Computed values

crystal; symmetry; case; lab value; functional; remark; result
HfAs2O6F2; P-3m1; -; -; HSE06+BSE; -; "binding energy of the lowest direct exciton 1.505 eV; energy of the lowest bright exciton 4.883 eV; refractive index at 589 nm with excitons 1.731"
CsLuRuH6; No. 216; -; -; HSE06+BSE; doubtful; "binding energy of the lowest direct exciton 0.838 eV; energy of the lowest bright exciton 2.592 eV"
LiScO2; I41/amd; -; -; G0W0+BSE; -; "binding energy of the lowest direct exciton 0.556 eV; refractive index at 589 nm with excitons 1.949"
2H-SnS2; No. 164; -; -; HSE06+BSE; -; binding energy of the lowest direct exciton 0.323 eV
perovskite KMgF3; -; -; refractive index = 1.392 (at 589 nm); HSE06+BSE; -; "binding energy of the lowest direct exciton 1.588 eV; energy of the lowest bright exciton 8.392 eV; refractive index at 589 nm with excitons 1.466"
Na2H2ClF3; No. 6; +3% (001) biaxial strain; -; HSE06+BSE; -; "binding energy of the lowest direct exciton 1.590 eV; energy of the lowest bright exciton 4.669 eV; refractive index at 589 nm with excitons 1.471"
LuGaB2O6; No. 148; -; -; HSE06+BSE; doubtful; "binding energy of the lowest direct exciton 1.593 eV; energy of the lowest bright exciton 5.708 eV; refractive index at 589 nm with excitons 1.917"
sinoite (Si2N2O); -; -1.5% uniaxial strain parallel to [001]; unstrained Si2N2O (Cmc21): refractive index = 1.74 (at 589 nm, least principal value); HSE06+BSE; -; "binding energy of the lowest direct exciton 0.518 eV; refractive index at 589 nm with excitons 1.870"
Ba2YTaO6; No. 12; using the Ba2LaTaO6 cell parameters; -; HSE06+BSE; -; "binding energy of the lowest direct exciton 0.773 eV; refractive index at 589 nm with excitons 2.134"
ZrTiO4; C2; +3% biaxial strain in the (001) plane; ZrTiO4 (Pbcn): refractive index = 2.2 (film, at 500 nm); G0W0+BSE; -; "binding energy of the lowest direct exciton 0.882 eV; energy of the lowest bright exciton 4.168 eV; refractive index at 589 nm with excitons 2.247"
theta-Al2O3; No. 12; -1% (001) biaxial strain; "unstrained Al2O3 (R-3c): exciton binding = 0.13 eV (from a model of the critical points, by vacuum ultraviolet spectroscopy); unstrained Al2O3 (phase not stated): refractive index = 1.768 (wavelength and polarisation not clearly stated)"; HSE06+BSE; -; "binding energy of the lowest direct exciton 0.539 eV; energy of the lowest bright exciton 6.483 eV; refractive index at 589 nm with excitons 1.765"
Ba3Ga2WO9; P-3m1; -; -; HSE06+BSE; -; "binding energy of the lowest direct exciton 0.696 eV; refractive index at 589 nm with excitons 2.204"